compound  space group  system  experimental value  theory  remark  result
As<sub>8</sub>BGa<sub>7</sub>  Pm  -  -  DFT (r2SCAN)  -  mean distance d<sub>avg</sub> of the 4 nearest atoms from the B site 2.136 Å
As<sub>2</sub>BGa  R3m  (10-10) plane strained biaxially by -1%  -  CHGNet 0.3.0 (machine-learned potential)  -  mean atomic volume 18.0 Å³/atom
GaInTe<sub>2</sub>  I4cm  -  -  rev-vdW-DF2  -  average DOS within approximately ±0.2 eV of the Fermi level 0.093 states/eV per atom; total-energy difference E − E_P3m1 -2.30 meV per atom
alpha-quartz germanium dioxide  -  -  volume 13.54 Å³/atom (298 K, diffraction)  DFT (PBEsol)  -  mean atomic volume 13.5 Å³/atom
Hf<sub>2</sub>O<sub>8</sub>TaV  Cmm2  -  -  hybrid DFT (HSE06)  -  largest atomic spin magnetic moment 1.844 Bohr magnetons
In (indium)  R-3m  -  In (I4/mmm): volume 25.49 Å³/atom (diffraction)  PET-OMat-S (machine-learned potential)  -  mean atomic volume 28.1 Å³/atom
stannite copper manganese tin sulfide  -  under uniaxial strain of +0.75% in the [100] direction  -  DFT (PBE)  -  mean atomic volume 20.7 Å³/atom
Mo (molybdenum)  Im-3m  -  volume 15.58 Å³/atom (diffraction)  PET-OMAD-S (machine-learned potential)  -  mean atomic volume 15.3 Å³/atom
MgZn5O6  P3m1  +2% uniaxial strain along [1-100]  -  DFT (r2SCAN)  -  energy relative to the unstrained structure 1.761 meV per atom; longitudinal stress in uniaxial tension (+) or compression (−) 2.559 GPa
Ga<sub>2</sub>SeTe  R3m  -  -  PBE+D3(BJ)  doubtful  calculated density 5.268 g/cm^3; c 24.33 Å
CrGa<sub>4</sub>  Im-3m  -  -  DFT (r2SCAN)  doubtful: it includes the strain energy of another functional's geometry  E<sub>f</sub> -0.10 eV atom⁻¹
TbFe4Si2  Pmn21  -  -  DFT (PBE)  -  mean atomic volume 13.6 Å³/atom